First-principles data

3R-ZrCl2 (R3m) / r2SCANh / average volume per atom 22.5 Å³ per atom [lab value: volume 21.33 Å³/atom (diffraction)]
NaBrO₃ (P2₁3, No. 198) / BLYP / formation energy per atom -0.54 eV atom⁻¹ [lab value: formation enthalpy -343 kJ/mol (cubic, 298 K)]